When wurtzite-derived BeSiN2 is calculated with rev-vdW-DF2, the formation energy from the elements is -1.36 eV/atom.
When Ba2InSbSe5 (space group Cmc21) (on the r2SCAN+rVV10 structure) is calculated with GLLB-SC, the theoretical Eg^dir is 2.05 eV.
When Tl6SeI4 (space group P4/mnc) is calculated with r2SCAN, corrected for spin-orbit coupling, the theoretical Eg^dir is 1.65 eV. Measurements on it find a band gap of 1.86 eV (tetragonal, direct).
When Cu3CdTi4O12 (copper cadmium titanium oxide) (space group Im-3) is calculated with PBE0, the average volume per atom is 10.0 A^3/atom. Measurements on it find a volume of 10.09 Å³/atom (diffraction).
When Nb5Si3 (niobium silicide) (space group I4/mcm) is calculated with hybrid DFT (HSE06), the unit-cell parameter a is 6.552 angstrom and the c is 11.860 angstrom. Measurements on it find a = 10.026, c = 5.072 Å (β, W5Si3 type).
We ran r2SCAN+rVV10 on perovskite KNiF3 (space group Pm-3m) and found that its isotropic modulus of rigidity is 48.5 GPa, its E_iso is 124 GPa, its isotropic Poisson ratio ν is 0.280, its second-order elastic constant C11 is 182 GPa, its second-order elastic constant C12 is 50.0 GPa and its second-order elastic constant C13 is 50.0 GPa. Experimentally, KNiF3 (Pm-3m) has a shear modulus of 45.6 GPa (VRH average of elastic constants of Rousseau et al.) and a Poisson's ratio of 0.273 (cubic perovskite, 298 K, Hill average of measured single-crystal elastic constants, ultrasonic pulse).
When HgF (mercury fluoride) (space group I4/mmm) is calculated with BEEF-vdW, the average volume per atom is 22.2 A^3/atom. Experiment gives it a volume of 18.25 Å³/atom (diffraction).
When 1T-TiS2 is calculated with revPBE+D3, the unit-cell parameter a is 3.333 angstrom and the c is 5.359 angstrom. Experimentally, it has a = 3.408, c = 5.699 Å (hexagonal layered, powder).
When Ni is calculated with HSEsol, the unit-cell parameter a is 3.461 angstrom. When it is measured, a = 3.52 Å (fcc, 298 K).
When spinel ZnFe2O4 (space group Fd-3m) is calculated with revPBE+D3, the highest phonon frequency as q → 0 including the nonanalytic term is 608 cm⁻¹.
We ran optB86b-vdW on KOH (space group P21/c) and found that its average volume per atom is 13.5 A^3/atom. In experiments on it, the volume is 14.04 Å³/atom (diffraction).
When the Mn-Sn compound MnSn2 (space group I4/mcm) is calculated with vdW-DF3-opt2, the average volume per atom is 19.4 A^3/atom. Experiment gives MnSn2 (I4/mcm) a volume of 20.13 Å³/atom (diffraction).
When Ti2AlN (space group P63/mmc) is calculated with BEEF-vdW, the average volume per atom is 13.2 A^3/atom.
We ran RPBE on CaAl2Si2O7(OH)2·H2O (space group Cmcm) and found that its average volume per atom is 9.5 A^3/atom. As measured, CaAl2Si2O7(OH)2·H2O (Cmcm) has a volume of 8.89 Å³/atom (296 K, diffraction).
When antifluorite K2Se (space group Fm-3m) is calculated with DFT (PBE), the unit-cell parameter a is 7.743 angstrom. As measured, K2Se (Fm-3m) has a = 7.68 Å (fluorite, X-ray diffraction).
We ran optB88-vdW on Na2ZnGe2Se6 (space group I4/mcm) and found that its formation energy from the elements is -0.62 eV/atom.
When ZrGeTe4 (space group Cmc21) is calculated with OFR2, the average volume per atom is 29.5 A^3/atom. As measured, it has a volume of 29.04 Å³/atom (150 K, diffraction).
We ran PBE0 on TlAgTe2 (space group I-4m2) and found that its formation energy from the elements is -0.03 eV/atom. As measured, TlAgTe2 (I-4m2) has a formation enthalpy of -71.51 kJ/mol (298 K, EMF).
When BaEr2ZnO5 (barium erbium zinc oxide) (space group Pnma) (geometry: r2SCAN-rVV10) is calculated with DFT (r2SCAN), the electronic contribution to the dielectric constant is 4.20.
When CaC2-type KO2 is calculated with HSE06+D3, the theoretical Eg^dir is 2.61 eV.
When tetragonal CsAuI3 perovskite (space group I4/mmm) (geometry: r2SCAN-rVV10) is calculated with HISS, the theoretical Eg^dir is 0.93 eV. Experimentally, it has an optical gap of 1.31 eV (distorted perovskite, optical reflectivity).
We ran LAK on Heusler Co2FeGe (space group Fm-3m) and found that its unit-cell parameter a is 5.792 angstrom. Measurements on Co2FeGe (Fm-3m) find a = 5.743 Å.
We ran revPBE+D3 on BaSm2ZnO5 (barium samarium zinc oxide) (space group Pnma) and found that its unit-cell parameter a is 12.566 angstrom, its cell length b is 5.816 angstrom and its c is 7.215 angstrom. In the lab, it shows a = 12.575, b = 5.804, c = 7.198 Å (diffraction, on the paper's own axes).
We ran HISS on calcite-type GaBO3 (space group R-3c) (on the r2SCAN structure) and found that its theoretical E_gap is 7.52 eV.